1. ilmenite-type Cl₃MnNa: r2SCAN+rVV10 volume 22.7 Å^3/atom [experimental value: volume = 23.36 Å³/atom (diffraction)]
2. O₁₁S₃Sc₂ (space group No. 2): DFT-r2SCAN density 2.66 g/cc, energy above the convex hull of competing phases 41 meV/atom, E_coh per atom 5.23 eV/atom
3. double perovskite AgBa₂IO₆: r2SCAN+rVV10 density 6.73 g/cc, energy above the convex hull of competing phases -21 meV/atom, E_coh per atom 4.35 eV/atom
4. LiCuNbO4 (space group C2/c): DFT (LDA) density 4.98 g/cc
5. Cr₂CsF₆Rb (space group No. 97): r2SCAN+U density 4.50 g/cc
6. Te₂TlY (space group No. 164): r2SCAN+rVV10 ΔHf -1.21 eV/atom
7. O₅V₂ (space group No. 129): DFT-r2SCAN ΔHf -2.48 eV/atom [experimental value: O5V2 (Pmmn): formation enthalpy = -373 kcal/mol (298 K)]
8. NaNiO₆RuY (space group No. 4): r2SCAN+U density 5.53 g/cc